[DFT-PBEsol] cubic aluminum antimonide: Poisson's ratio (Voigt–Reuss–Hill average) = 0.271, empirically predicted hardness HV = 4.404 GPa, polycrystalline P-wave velocity = 4.680 km s⁻¹, shear sound speed (polycrystalline) = 2.625 km s⁻¹, Debye temperature ΘD from the average sound velocity = 282.5 K [expt.: Poisson's ratio = 0.33 (zincblende), Knoop hardness = 4 GPa, longitudinal speed of sound = 4.91 km/s, transverse speed of sound = 2.84 km/s, Debye temperature = 295 K (sphalerite, 300 K)]
[DFT-r2SCAN] Br6Cs2InSc in Fm-3m, No. 225: Poisson's ratio (Voigt–Reuss–Hill average) = 0.335